Computed values

monoclinic RbSb (#14)
functional: r2SCAN+rVV10
slope of Eg versus pressure: 54.9 meV/GPa
calculated band gap volume deformation potential: -0.89 eV
calculated derivative of the smallest direct gap with respect to ln V: -1.08 eV
inverse volume compressibility: 16.3 GPa

cubic AgSc₅S₈ (#216)
functional: DFT (r2SCAN)
slope of Eg versus pressure: -25.8 meV/GPa
calculated band gap volume deformation potential: 1.96 eV
calculated derivative of the smallest direct gap with respect to ln V: 1.96 eV
inverse volume compressibility: 76.1 GPa

Cu2(SO4)3 (R-3)
functional: DFT (r2SCAN)
slope of Eg versus pressure: 9.9 meV/GPa
calculated band gap volume deformation potential: -0.57 eV
calculated derivative of the smallest direct gap with respect to ln V: -1.80 eV
logarithmic volume derivative of the magnetic moment: 0.05
inverse volume compressibility: 57.5 GPa

monoclinic RbBa₂ReN₄ (#4)
functional: DFT (r2SCAN)
slope of Eg versus pressure: 21.0 meV/GPa
calculated band gap volume deformation potential: -1.06 eV
inverse volume compressibility: 50.3 GPa

Ca2MnZrO6 (P21/c)
functional: r2SCAN+U
slope of Eg versus pressure: 33.7 meV/GPa
calculated band gap volume deformation potential: -6.08 eV
calculated derivative of the smallest direct gap with respect to ln V: -6.47 eV
logarithmic volume derivative of the magnetic moment: 0.45
inverse volume compressibility: 180 GPa

monoclinic ordered Cd₀.₅Zn₀.₅Te₀.₇₅Se₀.₂₅ (#5)
functional: r2SCAN+rVV10
slope of Eg versus pressure: 66.5 meV/GPa
calculated band gap volume deformation potential: -3.33 eV
calculated derivative of the smallest direct gap with respect to ln V: -3.33 eV
inverse volume compressibility: 50.2 GPa

orthorhombic BiCr₂SbO₈ (#65)
functional: r2SCAN+U
slope of Eg versus pressure: 15.0 meV/GPa
calculated band gap volume deformation potential: -3.05 eV
calculated derivative of the smallest direct gap with respect to ln V: -2.96 eV
logarithmic volume derivative of the magnetic moment: 0.17
inverse volume compressibility: 204 GPa

monoclinic C₈H₁₃NO₂ (#4)
functional: r2SCAN+rVV10
slope of Eg versus pressure: -44.7 meV/GPa
calculated band gap volume deformation potential: 0.48 eV
calculated derivative of the smallest direct gap with respect to ln V: 0.33 eV
inverse volume compressibility: 10.8 GPa

monoclinic C₁₀H₈Cl₂HgN₂S₂ (#15)
functional: r2SCAN+rVV10
slope of Eg versus pressure: -230 meV/GPa
calculated band gap volume deformation potential: 2.56 eV
calculated derivative of the smallest direct gap with respect to ln V: 1.89 eV
inverse volume compressibility: 11.1 GPa

orthorhombic Ga2Se3 (Imm2)
functional: r2SCAN+rVV10
slope of Eg versus pressure: 47.7 meV/GPa
calculated band gap volume deformation potential: -1.77 eV
calculated derivative of the smallest direct gap with respect to ln V: -1.60 eV
inverse volume compressibility: 37.0 GPa
measured: Ga2Se3 (Cc): bulk modulus = 51 GPa (powder, high-pressure X-ray diffraction)

hexagonal Tl₃AsO₄ (#173)
functional: DFT (r2SCAN)
slope of Eg versus pressure: -137 meV/GPa
calculated band gap volume deformation potential: 1.32 eV
calculated derivative of the smallest direct gap with respect to ln V: 0.98 eV
inverse volume compressibility: 9.6 GPa

Ba2YCr2F11 (P32)
functional: r2SCAN+U
slope of Eg versus pressure: -3.5 meV/GPa
calculated band gap volume deformation potential: 0.22 eV
calculated derivative of the smallest direct gap with respect to ln V: 0.21 eV
logarithmic volume derivative of the magnetic moment: 0.01
inverse volume compressibility: 61.8 GPa